Computed values

Within v2-sregTM, CaSr5O6 (C2/m, monoclinic) ((010) plane strained biaxially by -3%) is found to have a calculated direct gap Eg,dir of 3.255 eV.
Ru4Si3Ge (R3, rhombohedral) (uniaxial ε_[1-100] = +2.4%, ε⊥ = 0) was studied in rSCAN, where its calculated direct gap Eg,dir equals 0.376 eV.
Within TM, BiScS3 (P-1, triclinic) is found to have a calculated direct gap Eg,dir of 1.679 eV.
Ga2S3 (Cm, monoclinic) was studied in Hartree-Fock, where its calculated direct gap Eg,dir equals 9.301 eV. In the lab, Ga2S3 (Cc) shows a band gap of 3.2 eV.
SrBa3Ge2O6 (P-3m1, trigonal) ((10-10) plane strained biaxially by +1%) was studied in HSE06, where its calculated direct gap Eg,dir equals 3.076 eV, its directionally averaged hole effective mass (harmonic mean) equals 0.931 m₀, its energy relative to the unstrained structure equals 0.820 meV/atom and its mean in-plane stress σ∥ (positive = tensile) equals 0.792 GPa.
C2H6Br5SeTa (Cmc21, orthorhombic) (pressure: 1 GPa) was studied in HSE06+D3(BJ), where its calculated direct gap Eg,dir equals 2.824 eV.
CaSc2O4 (Pnma) was studied in ωB97X, where its calculated direct gap Eg,dir equals 10.47 eV.
Within DD-RSH-CAM, C2Cl16Si6 (P-1) (at 4.5 GPa) is found to have a calculated direct gap Eg,dir of 7.296 eV.
Within HSE06, Ge2N2O (Cmc21, orthorhombic) (+2.25% [100]/[010] shear strain) is found to have a calculated direct gap Eg,dir of 4.599 eV, an energy relative to the unstrained structure of 1.116 meV/atom and a σ_shear of 1.138 GPa.
Al6In2As7P (P3m1, trigonal) was studied in r2SCAN50, where its calculated direct gap Eg,dir equals 4.280 eV.
Within HSE06, GaIn3PAs3 (R3m, rhombohedral) (pressure: 4 GPa) is found to have a calculated direct gap Eg,dir of 0.632 eV.
Within HSEsol, AuCl3 (P21/c, monoclinic) (-0.5% strain applied along the [100] axis) is found to have a calculated direct gap Eg,dir of 2.634 eV.
Within HSE06, In2B2PAs3 (Cm) is found to have a calculated direct gap Eg,dir of 0.448 eV.
Within HSE06+D3, C14H24Sn2 (C2/m, monoclinic) (lattice parameters set to C14H24Ge2 values) is found to have a calculated direct gap Eg,dir of 5.672 eV and a directionally averaged hole effective mass (harmonic mean) of 2.219 m₀.
Within HSE06, Si3O4 (P21/c, monoclinic) is found to have a calculated direct gap Eg,dir of 1.374 eV.
Within HSE06, Hg3MgS4 (C2/m, monoclinic) (lattice parameters set to MgHg3Se4 values) is found to have a calculated direct gap Eg,dir of 1.829 eV.
Cs2TeCl4Br2 (I4/mmm, tetragonal) was studied in HSE06, where its calculated direct gap Eg,dir equals 3.372 eV and its directionally averaged hole effective mass (harmonic mean) equals 1.538 m₀.
BSe (Fmm2, orthorhombic) was studied in mTASK, where its calculated direct gap Eg,dir equals 4.021 eV.
ZnSnAsP (I212121) was studied in HSE06, where its calculated direct gap Eg,dir equals 1.179 eV and its directionally averaged hole effective mass (harmonic mean) equals 0.152 m₀.
Within HSE06, Al4InAs4Sb (R3m, rhombohedral) ((0001) plane strained biaxially by -1%) is found to have a calculated direct gap Eg,dir of 1.336 eV, a directionally averaged hole effective mass (harmonic mean) of 0.267 m₀, an energy relative to the unstrained structure of 2.402 meV/atom and a mean in-plane stress σ∥ (positive = tensile) of -1.524 GPa.
Within B1WC, CuAgAs2O4 (P1) is found to have a calculated direct gap Eg,dir of 3.427 eV.
Hf3SiO8 (I-42m, tetragonal) was studied in HSE06, where its calculated direct gap Eg,dir equals 6.562 eV and its directionally averaged hole effective mass (harmonic mean) equals 2.131 m₀.
SnSi2O6 (C222) (-2.4% biaxial strain in the (001) plane) was studied in HSE06@PBE, where its calculated direct gap Eg,dir equals 5.130 eV.
MgAu2SnS4 (P-42m) was studied in HSE06, where its calculated direct gap Eg,dir equals 0.666 eV and its directionally averaged hole effective mass (harmonic mean) equals 0.292 m₀.
Within HSE03+SOC, C8H9FN2O3 (P-1) is found to have a calculated direct gap Eg,dir of 4.013 eV.
Within HSE06, K2PdHg2Cl8 (C2/m) (+1.5% biaxial strain in the (100) plane) is found to have a calculated direct gap Eg,dir of 3.517 eV, an energy relative to the unstrained structure of 0.610 meV/atom and a mean in-plane stress σ∥ (positive = tensile) of 0.219 GPa.
Within HSE06@PBE, a sheet of Pb2SSe is found to have a calculated direct gap Eg,dir of 1.810 eV.
Within B3PW91, cation-ordered orthorhombic TiZnN2 is found to have a calculated direct gap Eg,dir of 4.304 eV.
Hf2SiGeO8 (Pmma) was studied in DD-r2SCANH, where its calculated direct gap Eg,dir equals 4.461 eV.
Within GW (G₀W₀@r2SCAN), C5H8Te3 (C2/c, monoclinic) (pressure: 6 GPa) is found to have a calculated direct gap Eg,dir of 0.908 eV.
Within HSE12, chalcopyrite AlAgS2 (pressure: 1 GPa) is found to have a calculated direct gap Eg,dir of 3.625 eV. Measurements on AlAgS2 (I-42d) at ambient pressure find a band gap of 3.13 eV (single crystal, room-temperature gap).
Within HSE06+D3, O1-NiO2 (P-3m1) (-3% uniaxial strain along [0001]) is found to have a calculated direct gap Eg,dir of 2.747 eV.